Calculations on β-tin telluride with WC yield a volume of 31.1 Å^3/atom. In the lab, it shows a volume of 31.11 Å³/atom (diffraction).
Calculations on SiTiN2 [R-3m] with DFT (PBE) yield a volume of 8.7 Å^3/atom.
With DFT (PBE), we obtain for GeBiTe2 [R-3m] a volume of 30.5 Å^3/atom.
Calculations on Sr3AsBi [Pm-3m] with r2SCAN meta-GGA yield a volume of 40.1 Å^3/atom.
With DFT (PBE), we obtain for magnesium antimonate (MgSb2O6) [Cmmm] a volume of 11.8 Å^3/atom. As measured, MgSb2O6 (P42/mnm) has a volume of 10.97 Å³/atom (diffraction).
Calculations on WNiAl2 [Fm-3m] with r2SCAN meta-GGA yield a volume of 13.6 Å^3/atom.
With GFN1-xTB (tight binding), we obtain for Co3NiSi8 [R-3m] (-2% biaxial strain in the (0001) plane) a volume of 13.7 Å^3/atom.
Calculations on WSiC2 [Pmn2_1] (under biaxial strain of +2.25% in the (010) plane) with PET-OMAD-S (machine-learned potential) yield a volume of 11.8 Å^3/atom.
Calculations on AlGa5Sb6 [Pm] with DFT (PBEsol) yield a volume of 28.7 Å^3/atom.
With rVV10, we obtain for Ge2SbGaTe5 [P3m1] a volume of 30.0 Å^3/atom.
With PET-OMAD-S (machine-learned potential), we obtain for copper silver selenide (AgCuSe) [P4/nmm] a volume of 16.8 Å^3/atom. In experiments on AgCuSe (Pmmn), the volume is 17.57 Å³/atom (diffraction).
With DFT (PBEsol), we obtain for Cd2Hg4S3Te3 [P3m1] a volume of 29.6 Å^3/atom.
Calculations on Cd2MnZnTe4 [Cm] with DFT (PBE) yield a volume of 33.8 Å^3/atom.
Calculations on SnHfPb2O6 [Fm-3m] (at p = 4.5 GPa) with DFT (PBE) yield a volume of 13.8 Å^3/atom.
With r2SCAN meta-GGA, we obtain for dhcp aluminum (under biaxial strain of +3% in the (0001) plane) a volume of 16.5 Å^3/atom. When unstrained Al (Fm-3m) is measured, the volume is 16.41 Å³/atom (diffraction).
With MACE-MPA-0 (machine-learned potential), we obtain for zirconium diselenide (ZrSe2) [Pca2_1] a volume of 23.4 Å^3/atom.
Calculations on SnZrO4 [Pnc2] with DFT (PBE) yield a volume of 12.6 Å^3/atom.
With r2SCAN+rVV10, we obtain for TiTaAl2 [Pmmm] (at 3 GPa) a volume of 15.9 Å^3/atom.
Calculations on Bi4Mn2CaBa [P4mm] (under biaxial strain of +1% in the (100) plane) with DFT (PBEsol) (remark: not the ground state) yield a volume of 28.8 Å^3/atom.
Calculations on BiSb3SeTe5 [Cm] (under biaxial strain of -2.4% in the (100) plane) with PBE+D3(BJ) yield a volume of 30.4 Å^3/atom.
With DFT (PBEsol), we obtain for 2H-indium arsenide a volume of 28.2 Å^3/atom. As measured, InAs (F-43m) has a volume of 27.79 Å³/atom (diffraction).
Calculations on HfZrTiN3 [P3m1] (+3% biaxial strain in the (0001) plane) with DFT (PBEsol) yield a volume of 11.2 Å^3/atom.
Calculations on PbGa2SrO6 [R-3] (at p = 3 GPa) with r2SCAN meta-GGA yield a volume of 14.2 Å^3/atom.
With DFT (PBEsol), we obtain for L12 FeNi3 a volume of 10.6 Å^3/atom. Experimentally, it has a volume of 11.14 Å³/atom (diffraction).